Simulation summary

DFT-PBEsol gives orthorhombic NbZrPbBaO6 [Pmmm, #47] a density ρ of 7.446 g/cm3, a mean nearest-neighbour distance of 2.201 angstrom, a lattice constant a of 4.113 angstrom, a b-axis lattice constant of 5.780 angstrom, a cell length c of 5.859 angstrom and a mean Nb-site bond distance (CN = 6) of 2.027 angstrom.
LAK gives tetragonal VTiO4 [I-4m2, #119] (under 16 GPa) a magnetic moment of 0.17 Bohr magnetons per atom.
PBEsol+D3(BJ) gives Sn4S7Se [P3m1] (+4.5% uniaxial strain along [0001], other dimensions held) a calculated Eg of 0.52 eV.
DFT-PBEsol gives GdGaO3 [R3c] a harmonic mean of the directional hole effective masses of 1.998 mₑ and a largest local spin magnetic moment μ_spin of 6.787 μ_B.
r2SCAN+rVV10 gives tetragonal V2OTeI2 [P4mm, #99] a DOS near EF (about ±0.2 eV) of 0.911 states/eV per atom.
r2SCAN+D3(BJ) predicts that orthorhombic WReVNbS8 [Pmm2, #25] has a DOS near EF (about ±0.4 eV) of 0.495 states/eV per atom.
r2SCAN+rVV10 predicts that trigonal AlTi2N3 [P-3m1, #164] (under 8 GPa) has an atomic volume of 8.9 Å^3/atom.
WC predicts that hexagonal TiSiC2 [P63mc, #186] (under 4 GPa) has a calculated minimum direct band gap of 0.979 eV.
HSE06@PBE gives monoclinic ordered Sn0.5Si0.5O2 [C2, #5] (+3% equibiaxial strain in (100)) a calculated Eg of 4.53 eV.
r2SCAN+D3(BJ) predicts that hexagonal Zn2CuO3 [P63mc, #186] (remark: doubtful: it includes the strain energy of another functional's geometry) has a formation energy per atom of -1.24 eV atom⁻¹.
optB88-vdW predicts that TiSbSe2Te2 [Pm] (remark: doubtful: it relaxed to a cell whose proportions differ from the given one's by over 8%) has a calculated Eg of 0.00 eV.
DFT-PBEsol gives orthorhombic ZnMnV [Ama2, #40] a calculated Eg of 0.00 eV.
hybrid DFT (HSE06) gives MoSeTe [P-6m2] (+1.5% biaxial strain in the (0001) plane) a calculated minimum direct band gap of 1.361 eV.
EAM (force field) gives rhombohedral AlCu2Co [R-3m, #166] an atomic volume of 12.8 Å^3/atom.
PET-OMat-S (machine-learned potential) gives monoclinic IrPt3Ge2Si2 [Pm, #6] a lowest optical phonon frequency at Γ (imaginary shown as negative) of 38.54 cm^-1.
r2SCAN+rVV10 predicts that Mo6CoAg [Pm-3] (+1.6% biaxial strain in the (001) plane) has a magnetic moment of 0.30 Bohr magnetons per atom.
DFT-PBEsol predicts that Co2GeSi [P4/mmm] has a c-axis Drude plasma frequency of 5.042 eV, a ⟨ρλ⟩ (orientational average) of 10.06 10⁻¹⁶ Ω m², a ρλ figure of merit for basal-plane transport of 10.38 10⁻¹⁶ Ω m² and a ρλ along the c-axis of 9.481 10⁻¹⁶ Ω m².
RPBE predicts that cubic nickel disilicide [Fm-3m, #225] has a DOS near EF (about ±0.2 eV) of 0.294 states/eV per atom and a mean magnitude of the group velocity on the Fermi surface of 6.537 10⁵ m/s.
PET-OMat-S (machine-learned potential) predicts that hexagonal Mn5Si3 [P63/mcm, #193] has a formation energy per atom of -0.40 eV atom⁻¹. As measured, it has a formation enthalpy of -200.9 kJ/mol (298 K).
DFT-PBEsol gives NaCl-type argentous fluoride an atomic volume of 14.6 Å^3/atom. When it is measured, the volume is 14.89 Å³/atom (diffraction).
MACE-MPA-0 (machine-learned potential) gives cubic Laves phase Zn2Mg a formation energy per atom of -0.12 eV atom⁻¹. In experiments on Zn2Mg (ε), the formation enthalpy is -32.7 kJ/mol.
hybrid DFT (HSE06) gives a sheet of BiSbSe2Te an ionization potential (IP) of 5.89 eV.
GW (G₀W₀@PBE) gives rhombohedral MoSTe [R3m, #160] (-0.8% equibiaxial strain in (0001)) a calculated minimum direct band gap of 1.736 eV.
PBEsol+D3(BJ) predicts that cubic Laves phase Al2Lu [Fd-3m, #227] has an atomic volume of 18.1 Å^3/atom.